Calculated properties

rhombohedral antimony (R-3m, No. 166), under biaxial strain of +1% in the (11-20) plane; SevenNet-l3i5 (machine-learned potential) (remark: without LO-TO splitting); highest phonon wavenumber at q = 0 (without LO–TO splitting): 152 cm⁻¹ [experiment: Sb (R-3m): highest zone-centre phonon = 150 cm⁻¹ (at room temperature, by Raman spectroscopy, on crystalline antimony of 99.999% purity)]
Nb2TiBaO8 (P-3m1, No. 164); r2SCAN (remark: without LO-TO splitting); highest phonon wavenumber at q = 0 (without LO–TO splitting): 961 cm⁻¹
Sn2NaCsSb2 (P-3m1, No. 164); WC (remark: without LO-TO splitting); highest phonon wavenumber at q = 0 (without LO–TO splitting): 145 cm⁻¹
AgSeO3 (P21/m, No. 11), under biaxial strain of +3% in the (001) plane; HSE06 (remark: without LO-TO splitting); highest phonon wavenumber at q = 0 (without LO–TO splitting): 890 cm⁻¹
Rh2RuTi (P4/mmm, No. 123); PBEsol (remark: without LO-TO splitting); highest phonon wavenumber at q = 0 (without LO–TO splitting): 229 cm⁻¹
BaLaKF6 (P3, No. 143); PBEsol (remark: without LO-TO splitting); highest phonon wavenumber at q = 0 (without LO–TO splitting): 387 cm⁻¹
MgKPCl6 (P312, No. 149), under biaxial strain of +2.4% in the (10-10) plane; PBEsol (remark: without LO-TO splitting); highest phonon wavenumber at q = 0 (without LO–TO splitting): 369 cm⁻¹
Mg2Al2Se3Te2 (P-3m1); HSE06+D3 (remark: without LO-TO splitting); highest phonon wavenumber at q = 0 (without LO–TO splitting): 475 cm⁻¹
MoB2 (P63/mmc), on the lattice of CrB2; HSE06 (remark: without LO-TO splitting); highest phonon wavenumber at q = 0 (without LO–TO splitting): 1114 cm⁻¹
NbNaRb2O4 (I-42m, No. 121); SevenNet-l3i5+D3(BJ) (machine-learned potential) (remark: without LO-TO splitting); highest phonon wavenumber at q = 0 (without LO–TO splitting): 789 cm⁻¹
Zn3Cd2S2Te3 (R3m, No. 160), at 0.5 GPa; Stillinger-Weber (force field) (remark: without LO-TO splitting); highest phonon wavenumber at q = 0 (without LO–TO splitting): 419 cm⁻¹
Al3BP3As (Pmm2), +1.5% biaxial strain in the (001) plane; r2SCAN (remark: without LO-TO splitting); highest phonon wavenumber at q = 0 (without LO–TO splitting): 623 cm⁻¹